TiSiC₂ (No. 186) by DFT-PBEsol -> calculated energy gap 1.13 eV
Cu₂FeSnSe₄ (CFTSe) (No. 42) by DFT-PBEsol -> calculated energy gap 0.00 eV; vs experiment: Cu2FeSnSe4 (I-42m): band gap 1.16 eV (nanostructure, UV-vis absorption)
SiC (silicon carbide) (No. 156) by DFT-PBEsol -> calculated energy gap 1.62 eV; vs experiment: SiC (hexagonal, P63mc): band gap 3.26 eV
Mg₂AsI (No. 160) by r2SCAN+D3(BJ) -> calculated energy gap 1.29 eV
Bi₂ScSbTe₆, ultrathin sheet by DFT-r2SCAN -> calculated energy gap 1.10 eV
InAlPSb (No. 25), (010) in-plane biaxial strain of -0.75% by GW (G0W0 from PBE) -> calculated energy gap 0.68 eV
Ga₂AlSbAs₂ (No. 8), (001) in-plane biaxial strain of -1% by DFT (LDA) -> calculated energy gap 0.65 eV
SnGeTe₂ (No. 10), chemically ordered, P2/m by DFT-PBEsol -> calculated energy gap 0.00 eV
InGaAl2N4 (P-42m) by HSE06@PBE -> calculated energy gap 3.12 eV
Cu₂InAlO₄ (No. 164) by PBE0 -> calculated energy gap 2.91 eV
t-zirconium oxide, (100) in-plane biaxial strain of -1.5% by GW (G0W0 from PBE) -> calculated energy gap 5.43 eV; vs experiment: unstrained ZrO2 (tetragonal, P42/nmc): band gap 5.8 eV
AgInAsCl (I212121), +2% biaxial strain in the (001) plane by r2SCAN+D3(BJ) -> calculated energy gap 0.53 eV
Sb₂S₃ (antimony(III) sulfide) (No. 166) by HSE06@PBE -> calculated energy gap 0.55 eV; vs experiment: Sb2S3 (Pnma): band gap 1.7 eV (0 K)
SnTa₂S₄Se₂, ultrathin sheet by DFT-PBEsol -> calculated energy gap 0.00 eV
LaAgO2 (P63/mmc), at 20 GPa by HSE06@PBE -> calculated energy gap 4.16 eV
hexagonal gallium(III) phosphide, (112̄0) in-plane biaxial strain of +1.5% by DFT (LDA) -> calculated energy gap 1.16 eV; vs experiment: GaP (P63mc): band gap 2.19 eV (nanostructure, film, 10 K, photoluminescence excitation)
Ti₂N₂O (No. 36) by PW91 -> calculated energy gap 2.05 eV
In3P2Sb (I-4m2), at 1.5 GPa by PBE0 -> calculated energy gap 1.32 eV
GeSi₉ (No. 160), +1.6% strain along [0001], no Poisson relaxation by GFN1-xTB (tight binding) -> calculated energy gap 0.32 eV
Mg₂AgCd (No. 225) by DFT-PBEsol -> calculated energy gap 0.00 eV
Cs2CuF6 (Fm-3m), -4.5% biaxial strain in the (001) plane by rSCAN -> calculated energy gap 0.30 eV
bixbyite indium sesquioxide (No. 206) by HSE06@PBE -> calculated energy gap 2.50 eV; vs experiment: band gap 2.9 eV (bixbyite)
WMoS₂Se₂ (No. 156), (0001) in-plane biaxial strain of -3% by optB86b-vdW -> calculated energy gap 0.80 eV; vs experiment: WMoS2Se2 (alloy, P63/mmc): optical gap 1.74 eV (nanostructure, UV-Vis absorbance)
CuI (cuprous iodide) (No. 129) by GW (G0W0 from LDA) -> calculated energy gap 2.39 eV; vs experiment: CuI (F-43m): band gap 3.12 eV
Ga₃P₂N (No. 9), [100] axis strained uniaxially by +1% by HSE06@PBE -> calculated energy gap 1.91 eV
CdZnS₂ (No. 115) by HSE06@PBE -> calculated energy gap 2.34 eV
C₃Si₅ (No. 8), at 8 gigapascals by DFT (LDA) -> calculated energy gap 0.00 eV
ZrGeO4 (R-3m), +2.4% shear strain between [1-100] and [0001] by HSE06@PBE -> calculated energy gap 6.26 eV
NaRb₃H₄ (No. 47), chemically ordered, Pmm2 by DFT-r2SCAN -> calculated energy gap 2.83 eV
Pd₃Nb₂S₈ (No. 55) by r2SCANh -> calculated energy gap 1.40 eV
In₃GaN₄ (No. 186), (101̄0) in-plane biaxial strain of +1% by DFT (LDA) (remark: doubtful: the gap is so narrow that the bands may be crossed or inverted) -> calculated energy gap 0.11 eV
Si₄CGe₃ (No. 38), [100] axis strained uniaxially by +3% by vdW-DF-cx -> calculated energy gap 0.00 eV